Relaxed structures from a DFT study of Ta on Si's site in Si2CN4 (Aea2)

They can include metastable forms and reference structures, such as a clean host or a free molecule. Learned potentials proposed many of the starting structures, and made any amorphous part.

A periodic cell (12 C, 48 N, 23 Si and 1 Ta atoms, charge -4, net moment 1 μB), relaxed in HSE06 with forces of up to 0.32 eV/Å left:
84
Lattice="10.9346 0 0 5.4673 -6.963 -7.2743 5.4673 6.963 -7.2743" pbc="T T T"
C 16.403 0.064 -14.298
C 20.849 -0.264 -13.413
C 19.658 -0.028 -12.373
N 19.282 1.183 -12.075
N 13.756 -1.175 -11.953
N 19.146 -1.141 -11.892
C 13.672 0.02 -11.857
N 13.576 1.208 -11.703
Si 7.682 -4.126 -9.773
Si 13.197 -4.201 -9.696
Si 10.427 -2.814 -9.724
Si 15.878 -2.737 -9.75
Si 11.477 2.87 -9.716
Si 17.004 2.896 -9.709
Si 14.228 4.245 -9.653
Si 8.757 4.321 -9.708
N 10.776 -1.147 -9.486
N 16.126 -1.068 -9.531
C 10.885 0.049 -9.521
C 16.393 0.096 -9.491
N 10.993 1.246 -9.503
N 16.622 1.271 -9.38
N 17.097 -3.693 -9.113
N 11.673 -3.737 -8.963
N 8.934 -3.197 -8.952
N 14.381 -3.135 -8.992
N 13.02 3.133 -8.986
N 7.587 3.233 -8.974
N 10.295 3.889 -8.965
N 15.789 3.873 -8.935
Ta 6.046 -4.811 -7.407
Si 11.538 -4.089 -7.286
Si 8.775 -2.871 -7.265
Si 14.32 -2.873 -7.283
Si 13.076 2.678 -7.326
Si 7.723 2.823 -7.319
Si 10.433 4.21 -7.286
N 13.057 0.979 -7.215
Si 15.825 4.043 -7.215
C 13.557 -0.111 -7.128
C 8.231 -0.025 -7.099
N 8.117 1.173 -7.115
N 11.089 -5.711 -7.022
N 8.345 -1.219 -7.044
N 14.029 -1.203 -7.009
N 10.748 5.842 -6.966
N 5.095 -6.27 -6.742
N 8.923 3.789 -6.553
N 7.679 -3.889 -6.467
N 13.027 -3.731 -6.535
N 15.787 -3.239 -6.529
N 10.334 -3.098 -6.533
N 6.226 3.153 -6.54
N 11.63 3.221 -6.549
N 14.392 3.363 -6.542
N 15.623 5.431 -6.282
Si 14.324 4.287 -5.019
Si 13.3 -4.233 -4.875
Si 4.992 -2.84 -4.899
Si 11.536 2.9 -4.851
Si 8.744 4.16 -4.886
Si 7.773 -4.107 -4.8
Si 10.51 -2.784 -4.843
Si 6.048 2.816 -4.849
N 5.388 -1.198 -4.634
N 10.889 -1.138 -4.609
C 5.537 -0.012 -4.646
C 10.984 0.063 -4.625
N 5.687 1.179 -4.633
N 11.076 1.259 -4.619
N 13.087 3.179 -4.18
N 10.275 3.887 -4.163
N 11.724 -3.785 -4.119
N 6.234 -3.749 -4.099
N 3.482 -3.121 -4.089
N 8.996 -3.135 -4.065
N 7.572 3.166 -4.118
N 4.828 3.755 -4.098
C 8.209 0.008 -2.507
C 2.729 0.147 -2.334
N 8.346 -1.158 -1.999
N 2.845 -1.076 -2.011
N 8.06 1.184 -2.031
N 2.207 1.232 -1.834

A periodic cell (12 C, 48 N, 23 Si and 1 Ta atoms, charge +1), relaxed in DD-RSH-CAM with forces of up to 0.17 eV/Å left:
84
Lattice="10.9346 0 0 5.4673 -6.963 -7.2743 5.4673 6.963 -7.2743" pbc="T T T"
C 16.384 0.018 -14.357
C 10.86 -0.243 -14.245
N 19.359 -1.167 -11.96
N 13.847 -1.147 -11.901
C 13.672 0.031 -11.888
C 19.15 0.007 -11.942
N 18.945 1.18 -11.889
N 13.492 1.21 -11.837
Si 7.747 -4.153 -9.763
Si 15.861 -2.777 -9.752
Si 13.168 -4.155 -9.689
Si 10.44 -2.795 -9.708
Si 11.455 2.836 -9.694
Si 16.951 2.797 -9.71
Si 8.705 4.141 -9.658
Si 14.223 4.157 -9.667
N 10.73 -1.152 -9.479
C 10.935 0.021 -9.503
C 16.42 -0.009 -9.495
N 11.139 1.195 -9.486
N 16.644 1.153 -9.518
N 16.196 -1.179 -9.418
N 17.133 -3.747 -9.08
N 11.675 -3.728 -8.935
N 14.43 -3.253 -8.897
N 8.941 -3.215 -8.949
N 7.494 3.181 -8.917
N 12.956 3.237 -8.947
N 15.702 3.67 -8.929
N 10.226 3.779 -8.936
Ta 5.905 -4.212 -7.265
Si 11.475 -4.141 -7.275
Si 8.795 -2.809 -7.285
Si 14.109 -2.751 -7.274
Si 7.701 2.773 -7.263
Si 13.109 2.842 -7.283
Si 15.889 3.946 -7.263
Si 10.391 4.17 -7.271
N 13.648 -1.158 -7.176
N 11.099 -5.767 -7.072
N 8.343 -1.214 -7.051
C 8.251 -0.023 -7.082
C 13.552 0.03 -7.14
N 8.155 1.161 -7.069
N 13.444 1.208 -7.069
N 10.728 5.806 -7.053
N 5.418 5.552 -6.998
N 5.395 -5.999 -6.909
N 7.585 -3.775 -6.476
N 12.97 -3.77 -6.505
N 10.274 -3.173 -6.511
N 6.179 3.034 -6.497
N 11.623 3.231 -6.52
N 14.374 3.719 -6.522
N 8.883 3.783 -6.523
N 15.601 -3.017 -6.431
Si 11.476 2.841 -4.858
Si 8.729 4.177 -4.864
Si 14.234 4.156 -4.872
Si 7.704 -4.115 -4.779
Si 13.138 -4.147 -4.836
Si 10.425 -2.786 -4.84
Si 6.032 2.803 -4.805
Si 4.894 -2.747 -4.746
N 10.78 -1.15 -4.628
C 10.949 0.03 -4.639
N 11.119 1.21 -4.604
N 5.228 -1.139 -4.458
C 5.466 0.027 -4.484
N 5.702 1.189 -4.456
N 11.637 -3.753 -4.089
N 6.156 -3.739 -4.099
N 8.917 -3.147 -4.068
N 7.533 3.225 -4.073
N 13.012 3.198 -4.134
N 4.8 3.78 -4.101
N 10.243 3.809 -4.126
N 3.406 -3.2 -4.043
N 2.879 -1.178 -2.17
C 2.706 -0.004 -2.186
C 8.257 0.003 -2.183
N 8.023 1.17 -2.205
N 8.502 -1.162 -2.115
N 2.517 1.179 -2.145

A periodic cell (12 C, 48 N, 23 Si and 1 Ta atoms, net moment 1 μB), relaxed in DD-RSH-CAM with forces of up to 0.21 eV/Å left:
84
Lattice="10.9346 0 0 5.4673 -6.963 -7.2743 5.4673 6.963 -7.2743" pbc="T T T"
C 16.402 0.024 -14.368
N 19.377 -1.16 -11.964
C 19.157 0.011 -11.951
N 13.895 -1.127 -11.882
C 13.669 0.044 -11.912
N 13.437 1.215 -11.901
N 18.934 1.181 -11.896
Si 7.757 -4.164 -9.766
Si 13.181 -4.138 -9.692
Si 10.449 -2.798 -9.716
Si 15.913 -2.84 -9.722
Si 11.457 2.844 -9.708
Si 16.942 2.772 -9.707
Si 14.225 4.156 -9.679
Si 8.693 4.13 -9.643
N 10.767 -1.153 -9.519
C 10.954 0.023 -9.528
C 16.44 -0.045 -9.492
N 16.625 1.129 -9.513
N 11.14 1.2 -9.5
N 16.257 -1.221 -9.424
N 17.158 -3.84 -9.11
N 8.952 -3.207 -8.963
N 12.952 3.251 -8.952
N 11.682 -3.728 -8.939
N 14.434 -3.24 -8.902
N 7.488 3.158 -8.909
N 15.701 3.67 -8.936
N 10.221 3.77 -8.932
Si 11.49 -4.129 -7.274
Si 8.795 -2.8 -7.295
Si 14.132 -2.73 -7.27
Si 13.111 2.857 -7.289
Si 15.899 3.981 -7.27
Si 10.391 4.174 -7.272
Ta 5.833 -4.265 -7.232
N 13.599 -1.143 -7.228
C 13.525 0.042 -7.167
Si 7.699 2.785 -7.249
N 15.917 -6.033 -7.097
N 11.131 -5.765 -7.073
N 8.475 -1.161 -7.115
C 8.308 0.013 -7.088
N 13.433 1.223 -7.075
N 10.737 5.813 -7.074
C 16.132 6.719 -7.052
N 8.155 1.191 -7.017
N 5.446 5.56 -6.982
N 12.98 -3.753 -6.503
N 7.594 -3.704 -6.494
N 10.285 -3.171 -6.516
N 6.175 3.039 -6.502
N 11.626 3.243 -6.518
N 14.378 3.736 -6.533
N 8.882 3.808 -6.517
N 15.584 -2.941 -6.4
Si 11.491 2.84 -4.855
Si 8.749 4.194 -4.85
Si 14.244 4.158 -4.881
Si 7.691 -4.09 -4.838
Si 13.14 -4.14 -4.839
Si 10.424 -2.796 -4.844
Si 6.042 2.807 -4.813
Si 4.875 -2.721 -4.739
N 10.769 -1.156 -4.623
C 10.963 0.021 -4.65
N 11.158 1.197 -4.634
N 5.73 1.193 -4.469
N 5.186 -1.119 -4.364
C 5.459 0.038 -4.448
N 11.634 -3.766 -4.087
N 6.152 -3.715 -4.109
N 8.92 -3.164 -4.072
N 7.538 3.242 -4.078
N 13.031 3.197 -4.148
N 4.806 3.778 -4.109
N 10.253 3.792 -4.118
N 3.394 -3.199 -4.024
C 2.753 -0.021 -2.202
C 8.262 0.011 -2.205
N 2.646 1.168 -2.229
N 8.026 1.177 -2.233
N 2.854 -1.205 -2.118
N 8.5 -1.157 -2.14

A periodic cell (12 C, 48 N, 23 Si and 1 Ta atoms, charge -1), relaxed in DD-RSH-CAM with forces of up to 0.17 eV/Å left:
84
Lattice="10.9346 0 0 5.4673 -6.963 -7.2743 5.4673 6.963 -7.2743" pbc="T T T"
C 16.394 0.031 -14.357
C 21.035 -0.141 -13.594
C 19.821 -0.019 -12.548
N 19.385 1.168 -12.266
N 19.368 -1.133 -12.062
N 13.872 -1.159 -11.895
C 13.686 0.016 -11.856
N 13.506 1.192 -11.764
Si 7.73 -4.149 -9.768
Si 13.159 -4.136 -9.686
Si 10.413 -2.793 -9.709
Si 15.898 -2.826 -9.737
Si 11.467 2.848 -9.709
Si 16.961 2.793 -9.695
Si 8.718 4.127 -9.679
Si 14.254 4.16 -9.666
N 16.265 -1.207 -9.466
N 10.74 -1.148 -9.468
C 10.916 0.031 -9.521
C 16.438 -0.025 -9.481
N 11.104 1.208 -9.524
N 16.593 1.154 -9.433
N 17.105 -3.864 -9.095
N 12.975 3.23 -8.958
N 11.659 -3.723 -8.941
N 8.919 -3.204 -8.927
N 14.429 -3.24 -8.913
N 7.52 3.161 -8.918
N 10.241 3.785 -8.934
N 15.754 3.775 -8.917
Si 11.501 -4.12 -7.273
Si 8.779 -2.833 -7.251
Si 14.166 -2.77 -7.264
Si 7.673 2.8 -7.253
Si 13.091 2.811 -7.294
Si 10.391 4.178 -7.271
Ta 5.884 -4.371 -7.216
N 13.806 -1.15 -7.161
C 13.515 0.001 -7.168
Si 15.846 4.13 -7.209
N 11.142 -5.76 -7.075
N 13.203 1.142 -7.147
N 10.692 5.826 -7.068
N 8.357 -1.213 -7.005
C 8.201 -0.027 -7.042
N 8.039 1.153 -7.03
N 15.982 5.712 -6.761
N 5.219 -5.965 -6.709
N 7.62 -3.845 -6.453
N 12.973 -3.72 -6.517
N 10.286 -3.177 -6.504
N 6.186 3.186 -6.493
N 11.615 3.246 -6.52
N 14.374 3.57 -6.523
N 8.892 3.771 -6.518
N 15.651 -3.011 -6.444
Si 13.279 -4.307 -4.895
Si 11.496 2.836 -4.857
Si 8.739 4.162 -4.857
Si 14.23 4.22 -4.92
Si 7.742 -4.131 -4.77
Si 4.911 -2.752 -4.77
Si 10.512 -2.847 -4.826
Si 6.016 2.844 -4.824
N 10.87 -1.196 -4.611
C 11.012 -0.009 -4.645
N 5.719 1.196 -4.586
N 11.153 1.178 -4.642
N 5.232 -1.129 -4.459
C 5.473 0.035 -4.548
N 11.71 -3.865 -4.102
N 6.2 -3.707 -4.098
N 8.984 -3.184 -4.057
N 7.527 3.226 -4.074
N 13.012 3.223 -4.135
N 4.779 3.756 -4.08
N 10.242 3.773 -4.12
N 3.435 -3.217 -4.048
N 2.877 -1.194 -2.179
N 8.436 -1.161 -2.188
C 2.738 -0.012 -2.214
C 8.227 0.01 -2.212
N 2.601 1.176 -2.203
N 8.009 1.182 -2.207

A periodic cell (12 C, 48 N, 23 Si and 1 Ta atoms, charge -2, net moment 1 μB), relaxed in DD-RSH-CAM with forces of up to 0.15 eV/Å left:
84
Lattice="10.9346 0 0 5.4673 -6.963 -7.2743 5.4673 6.963 -7.2743" pbc="T T T"
C 16.408 0.028 -14.372
C 20.867 -0.161 -13.599
C 19.716 -0.057 -12.491
N 19.281 1.117 -12.143
N 19.294 -1.182 -12.003
N 13.913 -1.127 -11.876
C 13.7 0.046 -11.886
N 13.489 1.218 -11.85
Si 7.731 -4.145 -9.748
Si 13.173 -4.12 -9.695
Si 10.423 -2.798 -9.715
Si 15.926 -2.846 -9.706
Si 11.479 2.85 -9.725
Si 16.966 2.795 -9.687
Si 8.731 4.127 -9.684
Si 14.263 4.163 -9.662
C 10.939 0.028 -9.553
N 11.121 1.207 -9.556
N 10.773 -1.15 -9.502
C 16.448 -0.025 -9.463
N 16.268 -1.203 -9.445
N 16.605 1.158 -9.416
N 17.127 -3.875 -9.092
N 12.98 3.228 -8.959
N 11.672 -3.722 -8.943
N 8.937 -3.191 -8.933
N 14.418 -3.213 -8.933
N 7.526 3.18 -8.914
N 10.251 3.775 -8.934
N 15.758 3.778 -8.909
Si 11.512 -4.118 -7.274
Si 8.798 -2.803 -7.258
Si 14.19 -2.802 -7.263
Si 13.09 2.78 -7.298
Si 10.412 4.173 -7.272
Ta 5.854 -4.48 -7.187
N 13.711 -1.198 -7.156
C 13.47 -0.039 -7.186
N 13.192 1.113 -7.189
Si 7.686 2.833 -7.248
Si 15.838 4.131 -7.193
N 11.121 -5.759 -7.093
N 8.491 -1.142 -7.062
C 8.28 0.029 -7.062
N 10.739 5.817 -7.082
N 8.08 1.204 -7.014
N 15.814 -6.011 -6.861
N 15.894 5.661 -6.64
N 12.992 -3.766 -6.519
N 7.636 -3.731 -6.464
N 10.314 -3.161 -6.506
N 6.195 3.191 -6.496
N 11.619 3.225 -6.516
N 14.377 3.517 -6.522
N 8.903 3.813 -6.516
N 15.65 -2.985 -6.437
Si 13.275 -4.32 -4.882
Si 14.239 4.192 -4.927
Si 7.747 -4.081 -4.823
Si 10.518 -2.845 -4.825
Si 4.912 -2.743 -4.787
Si 11.51 2.836 -4.842
Si 6.033 2.851 -4.828
Si 8.764 4.191 -4.846
N 10.875 -1.194 -4.597
C 11.011 -0.007 -4.635
N 5.751 1.202 -4.573
N 11.143 1.179 -4.635
C 5.487 0.043 -4.533
N 5.227 -1.116 -4.437
N 11.71 -3.857 -4.093
N 6.206 -3.697 -4.11
N 8.993 -3.179 -4.051
N 7.54 3.25 -4.082
N 13.039 3.176 -4.137
N 4.788 3.744 -4.081
N 10.261 3.785 -4.112
N 3.443 -3.225 -4.047
N 8.006 1.186 -2.255
N 2.907 -1.192 -2.176
N 8.444 -1.156 -2.177
C 2.767 -0.009 -2.194
C 8.236 0.018 -2.224
N 2.632 1.177 -2.165

A periodic cell (12 C, 48 N, 23 Si and 1 Ta atoms, charge -3), relaxed in DD-RSH-CAM with forces of up to 0.12 eV/Å left:
84
Lattice="10.9346 0 0 5.4673 -6.963 -7.2743 5.4673 6.963 -7.2743" pbc="T T T"
C 16.369 0.02 -14.329
N 19.339 -1.16 -11.99
C 19.101 0.005 -11.984
N 13.383 1.193 -12.004
C 13.612 0.021 -11.917
N 18.849 1.165 -11.942
N 13.842 -1.147 -11.792
Si 7.929 -4.317 -9.846
Si 13.112 -4.191 -9.677
Si 10.416 -2.797 -9.717
Si 16.968 2.776 -9.661
Si 11.429 2.857 -9.681
Si 14.202 4.106 -9.66
Si 8.734 4.29 -9.671
Si 16.004 -2.967 -9.53
N 10.792 -1.157 -9.485
C 16.561 -0.088 -9.456
C 10.966 0.019 -9.506
N 11.148 1.196 -9.483
N 16.374 -1.264 -9.448
N 16.757 1.101 -9.436
N 17.284 -4.097 -9.255
N 8.919 -3.137 -8.957
N 11.627 -3.74 -8.914
N 14.365 -3.302 -8.892
N 12.931 3.225 -8.91
N 7.466 3.339 -8.87
N 15.674 3.623 -8.917
N 10.201 3.727 -8.866
Ta 5.789 -4.143 -7.361
Si 11.428 -4.125 -7.255
Si 8.756 -2.751 -7.299
Si 14.099 -2.761 -7.262
N 13.557 -1.154 -7.295
N 15.905 -5.995 -7.247
C 13.502 0.027 -7.174
Si 13.087 2.849 -7.241
Si 7.664 2.867 -7.226
Si 15.899 4.002 -7.25
Si 10.365 4.16 -7.226
C 16.107 6.765 -7.159
N 8.529 -1.089 -7.087
C 8.334 0.083 -7.117
N 8.184 1.263 -7.126
N 11.068 -5.763 -7.027
N 13.42 1.208 -7.044
N 5.421 5.594 -7.016
N 10.756 5.801 -7.023
N 12.907 -3.737 -6.481
N 7.521 -3.597 -6.498
N 10.23 -3.168 -6.49
N 6.134 3.02 -6.459
N 11.597 3.231 -6.471
N 14.363 3.749 -6.541
N 8.864 3.831 -6.439
N 15.492 -2.973 -6.346
Si 7.609 -4.083 -4.866
Si 14.244 4.162 -4.886
Si 13.109 -4.138 -4.821
Si 10.381 -2.818 -4.812
Si 11.479 2.854 -4.782
Si 4.83 -2.667 -4.7
Si 5.923 2.638 -4.745
Si 8.72 4.147 -4.748
N 10.73 -1.176 -4.574
C 10.946 0.002 -4.618
N 11.154 1.173 -4.641
N 5.211 -1.113 -4.389
N 5.459 1.16 -4.288
N 13.042 3.209 -4.188
N 11.594 -3.79 -4.061
N 6.123 -3.71 -4.068
N 8.879 -3.217 -4.055
N 7.484 3.153 -4.061
N 4.806 3.856 -4.118
N 3.373 -3.289 -3.994
N 10.228 3.754 -4.011
C 4.875 0.044 -3.935
C 3.668 0.072 -2.862
N 3.238 1.239 -2.54
N 3.195 -1.04 -2.368
C 8.2 -0.043 -2.178
N 7.922 1.113 -2.175
N 8.489 -1.201 -2.129

A periodic cell (12 C, 48 N, 23 Si and 1 Ta atoms, charge -3, net moment 2 μB), relaxed in DD-RSH-CAM with forces of up to 0.22 eV/Å left:
84
Lattice="10.9346 0 0 5.4673 -6.963 -7.2743 5.4673 6.963 -7.2743" pbc="T T T"
C 16.37 0.04 -14.336
N 19.357 -1.152 -12.049
C 19.124 0.013 -12.007
C 13.597 0.016 -11.869
N 13.377 1.189 -11.88
N 18.873 1.172 -11.928
N 13.815 -1.162 -11.807
Si 7.848 -4.219 -9.797
Si 13.162 -4.18 -9.674
Si 15.961 -2.89 -9.698
Si 10.442 -2.776 -9.719
Si 16.989 2.793 -9.689
Si 11.43 2.892 -9.704
Si 14.226 4.107 -9.66
Si 8.732 4.31 -9.698
N 16.227 -1.212 -9.451
N 10.81 -1.128 -9.5
C 16.501 -0.053 -9.492
C 10.96 0.053 -9.525
N 16.776 1.111 -9.501
N 11.114 1.235 -9.508
N 17.23 -3.848 -9.147
N 8.955 -3.128 -8.955
N 11.682 -3.704 -8.919
N 14.45 -3.297 -8.896
N 12.94 3.232 -8.926
N 7.49 3.308 -8.895
N 15.69 3.598 -8.912
N 10.212 3.78 -8.895
Si 11.468 -4.101 -7.262
Si 8.758 -2.813 -7.284
Si 14.161 -2.758 -7.259
N 13.559 -1.171 -7.31
Si 7.685 2.806 -7.258
Si 13.089 2.836 -7.266
Si 10.358 4.182 -7.252
N 15.79 -6.198 -7.175
Ta 5.753 -4.39 -7.249
C 13.489 0.009 -7.193
N 8.254 1.218 -7.172
Si 15.924 3.895 -7.232
N 11.091 -5.745 -7.058
C 8.337 0.028 -7.121
N 13.386 1.189 -7.066
C 16.102 6.589 -7.075
N 8.459 -1.15 -7.047
N 10.731 5.824 -7.006
N 5.518 5.446 -6.929
N 12.966 -3.752 -6.499
N 7.609 -3.73 -6.492
N 10.278 -3.138 -6.5
N 6.155 2.897 -6.461
N 11.601 3.244 -6.509
N 14.376 3.692 -6.532
N 8.853 3.815 -6.479
N 15.585 -2.911 -6.388
Si 7.634 -4.079 -4.861
Si 14.252 4.16 -4.888
Si 13.143 -4.129 -4.829
Si 10.405 -2.799 -4.823
Si 11.486 2.866 -4.832
Si 8.686 4.15 -4.805
Si 4.866 -2.615 -4.727
Si 5.924 2.617 -4.723
N 10.741 -1.149 -4.577
C 10.953 0.027 -4.621
N 11.15 1.202 -4.642
N 5.139 -1.068 -4.295
N 5.379 1.206 -4.164
N 13.006 3.264 -4.17
N 11.624 -3.765 -4.079
N 6.146 -3.664 -4.08
N 8.912 -3.202 -4.053
N 7.5 3.138 -4.063
N 10.222 3.788 -4.101
N 4.823 3.871 -4.124
N 3.406 -3.264 -4.026
C 4.784 0.086 -3.85
C 3.521 0.107 -2.818
N 3.025 1.26 -2.518
N 3.08 -1.032 -2.345
C 8.25 -0.034 -2.165
N 7.972 1.123 -2.168
N 8.539 -1.193 -2.114

A periodic cell (12 C, 48 N, 23 Si and 1 Ta atoms, charge -4, net moment 1 μB), relaxed in DD-RSH-CAM with forces of up to 0.23 eV/Å left:
84
Lattice="10.9346 0 0 5.4673 -6.963 -7.2743 5.4673 6.963 -7.2743" pbc="T T T"
C 16.41 0.034 -14.334
C 20.897 -0.211 -13.483
C 19.707 -0.055 -12.431
N 19.283 1.132 -12.107
N 19.244 -1.18 -11.964
N 13.871 -1.145 -11.902
C 13.676 0.032 -11.897
N 13.478 1.205 -11.84
Si 7.691 -4.169 -9.745
Si 13.182 -4.206 -9.692
Si 10.42 -2.813 -9.713
Si 15.881 -2.776 -9.732
Si 11.483 2.87 -9.711
Si 16.983 2.867 -9.689
Si 8.733 4.274 -9.689
Si 14.242 4.247 -9.645
N 10.769 -1.145 -9.52
N 16.162 -1.112 -9.508
C 10.921 0.038 -9.547
C 16.393 0.054 -9.502
N 11.081 1.221 -9.529
N 16.592 1.228 -9.435
N 17.105 -3.727 -9.121
N 11.668 -3.724 -8.95
N 14.394 -3.187 -8.966
N 13.003 3.182 -8.961
N 8.93 -3.198 -8.943
N 7.552 3.218 -8.938
N 10.265 3.822 -8.944
N 15.768 3.826 -8.904
Ta 6 -4.667 -7.334
Si 11.534 -4.122 -7.283
Si 14.264 -2.863 -7.273
Si 8.801 -2.834 -7.262
Si 13.095 2.741 -7.306
Si 7.694 2.839 -7.282
Si 10.418 4.188 -7.279
C 13.535 -0.079 -7.152
N 13.208 1.065 -7.176
Si 15.83 4.108 -7.187
N 11.093 -5.749 -7.055
N 8.481 -1.159 -7.079
N 13.831 -1.223 -7.102
C 8.276 0.014 -7.097
N 8.08 1.192 -7.08
N 10.765 5.818 -7.011
N 15.961 -6.116 -6.749
N 13.015 -3.768 -6.522
N 10.329 -3.153 -6.513
N 15.728 -3.144 -6.491
N 6.201 3.167 -6.512
N 11.622 3.209 -6.532
N 14.372 3.48 -6.514
N 8.913 3.792 -6.523
N 7.654 -3.755 -6.445
N 4.899 5.558 -6.439
Si 13.303 -4.286 -4.874
Si 4.95 -2.8 -4.86
Si 8.748 4.17 -4.859
Si 14.257 4.202 -4.935
Si 7.758 -4.073 -4.806
Si 10.514 -2.828 -4.831
Si 6.041 2.827 -4.838
Si 11.516 2.852 -4.845
N 5.293 -1.154 -4.59
N 10.857 -1.17 -4.62
C 5.506 0.015 -4.61
C 10.986 0.017 -4.634
N 5.719 1.187 -4.609
N 11.115 1.204 -4.635
N 11.732 -3.813 -4.1
N 6.227 -3.696 -4.087
N 3.467 -3.176 -4.062
N 7.542 3.222 -4.094
N 13.052 3.163 -4.15
N 4.802 3.734 -4.083
N 10.264 3.824 -4.137
N 9.008 -3.18 -4.04
C 8.233 0.009 -2.547
C 2.74 0.092 -2.375
N 7.995 1.169 -2.09
N 2.873 -1.115 -2.018
N 8.38 -1.149 -2.04
N 2.315 1.201 -1.872

A periodic cell (12 C, 48 N and 24 Si atoms), relaxed in HSE06 with forces of up to 0.22 eV/Å left:
84
Lattice="10.9346 0 0 5.4673 -6.963 -7.2743 5.4673 6.963 -7.2743" pbc="T T T"
C 10.927 -0.015 -14.316
C 16.401 -0.002 -14.335
N 19.025 1.163 -11.962
N 13.858 -1.182 -11.868
C 13.674 0.003 -11.898
C 19.125 -0.03 -11.919
N 13.491 1.187 -11.876
N 19.236 -1.223 -11.845
Si 7.669 -4.166 -9.701
Si 13.13 -4.145 -9.711
Si 10.395 -2.819 -9.709
Si 15.872 -2.835 -9.707
Si 11.462 2.818 -9.71
Si 16.929 2.796 -9.698
Si 8.724 4.128 -9.709
Si 14.2 4.144 -9.704
N 10.753 -1.187 -9.458
N 16.246 -1.206 -9.459
C 10.926 -0.001 -9.488
C 16.404 -0.018 -9.467
N 11.099 1.185 -9.47
N 16.563 1.17 -9.425
N 11.619 -3.779 -8.958
N 17.088 -3.802 -8.955
N 8.884 -3.188 -8.956
N 14.357 -3.193 -8.957
N 7.509 3.163 -8.954
N 12.973 3.183 -8.957
N 10.239 3.775 -8.957
N 15.712 3.774 -8.954
Si 6.001 -4.161 -7.279
Si 11.463 -4.147 -7.285
Si 8.729 -2.82 -7.28
Si 14.204 -2.828 -7.282
Si 7.667 2.814 -7.276
Si 13.123 2.806 -7.284
Si 10.399 4.144 -7.283
Si 15.859 4.135 -7.276
C 13.665 -0.012 -7.059
N 5.677 -5.801 -7.036
N 11.103 -5.778 -7.029
N 8.374 -1.187 -7.026
N 13.882 -1.191 -7.02
C 8.206 0 -7.044
N 8.039 1.187 -7.012
N 13.447 1.166 -7.048
N 10.766 5.775 -7.042
N 16.178 5.77 -6.992
N 7.509 -3.781 -6.527
N 12.973 -3.777 -6.535
N 10.243 -3.189 -6.53
N 15.71 -3.208 -6.527
N 6.153 3.182 -6.529
N 11.614 3.177 -6.53
N 8.885 3.787 -6.531
N 14.349 3.754 -6.526
Si 13.14 -4.171 -4.867
Si 7.672 -4.144 -4.853
Si 4.93 -2.826 -4.856
Si 10.415 -2.84 -4.854
Si 5.994 2.815 -4.856
Si 11.451 2.794 -4.859
Si 8.731 4.148 -4.855
Si 14.179 4.122 -4.852
N 5.266 -1.188 -4.605
N 10.823 -1.221 -4.587
C 5.456 -0.004 -4.633
C 10.94 -0.027 -4.63
N 5.645 1.18 -4.611
N 11.058 1.166 -4.624
N 6.16 -3.774 -4.106
N 11.622 -3.83 -4.106
N 3.42 -3.209 -4.106
N 8.897 -3.185 -4.103
N 12.968 3.14 -4.106
N 7.505 3.191 -4.108
N 4.767 3.775 -4.108
N 10.24 3.764 -4.106
N 2.874 -1.208 -2.186
N 8.379 -1.187 -2.173
C 2.729 -0.018 -2.198
C 8.199 -0.002 -2.208
N 2.582 1.171 -2.161
N 8.018 1.183 -2.195

A periodic cell (12 C, 48 N and 24 Si atoms), relaxed in DD-RSH-CAM with forces of up to 0.47 eV/Å left:
84
Lattice="10.9346 0 0 5.4673 -6.963 -7.2743 5.4673 6.963 -7.2743" pbc="T T T"
C 10.927 -0.01 -14.341
C 16.408 -0.01 -14.348
N 19.001 1.163 -11.965
N 13.873 -1.188 -11.896
N 19.275 -1.208 -11.857
C 13.671 -0.014 -11.92
C 19.136 -0.02 -11.926
N 13.469 1.161 -11.904
Si 7.672 -4.161 -9.691
Si 13.135 -4.156 -9.693
Si 10.401 -2.824 -9.692
Si 15.872 -2.835 -9.69
Si 11.467 2.811 -9.692
Si 16.933 2.798 -9.691
Si 8.731 4.133 -9.691
Si 14.202 4.135 -9.694
N 10.737 -1.183 -9.476
N 16.214 -1.194 -9.482
C 10.933 -0.007 -9.498
C 16.408 -0.019 -9.493
N 11.13 1.169 -9.48
N 16.602 1.157 -9.463
N 11.63 -3.773 -8.939
N 17.106 -3.77 -8.932
N 8.902 -3.218 -8.93
N 14.368 -3.219 -8.933
N 7.502 3.187 -8.936
N 12.968 3.199 -8.93
N 10.234 3.749 -8.933
N 15.704 3.746 -8.934
Si 6.003 -4.158 -7.267
Si 11.464 -4.154 -7.273
Si 8.733 -2.825 -7.265
Si 14.2 -2.827 -7.268
Si 7.668 2.808 -7.266
Si 13.133 2.808 -7.265
Si 10.402 4.136 -7.266
Si 15.87 4.136 -7.266
N 5.672 -5.801 -7.051
N 13.881 -1.182 -7.052
C 8.204 -0.007 -7.066
C 13.672 -0.009 -7.075
N 13.464 1.165 -7.057
N 10.743 5.778 -7.057
N 11.138 -5.797 -7.05
N 8.403 -1.182 -7.046
N 8.005 1.168 -7.044
N 16.184 5.775 -7.034
N 7.503 -3.765 -6.51
N 12.963 -3.762 -6.512
N 10.233 -3.221 -6.507
N 15.702 -3.223 -6.511
N 6.165 3.192 -6.508
N 11.632 3.195 -6.507
N 14.368 3.742 -6.507
N 8.899 3.752 -6.51
Si 13.148 -4.161 -4.85
Si 7.672 -4.158 -4.846
Si 4.936 -2.831 -4.843
Si 10.412 -2.837 -4.84
Si 5.994 2.81 -4.842
Si 11.463 2.798 -4.843
Si 8.73 4.131 -4.843
Si 14.19 4.128 -4.841
N 5.266 -1.186 -4.626
N 10.77 -1.201 -4.618
C 5.463 -0.01 -4.646
C 10.939 -0.021 -4.647
N 5.659 1.166 -4.626
N 11.108 1.159 -4.635
N 6.173 -3.763 -4.083
N 11.642 -3.792 -4.089
N 3.433 -3.216 -4.082
N 8.903 -3.214 -4.086
N 7.496 3.195 -4.083
N 12.971 3.168 -4.088
N 4.76 3.75 -4.083
N 10.231 3.739 -4.081
N 2.92 -1.191 -2.2
N 8.402 -1.186 -2.205
C 2.733 -0.014 -2.216
C 8.204 -0.011 -2.227
N 2.546 1.163 -2.19
N 8.005 1.164 -2.209
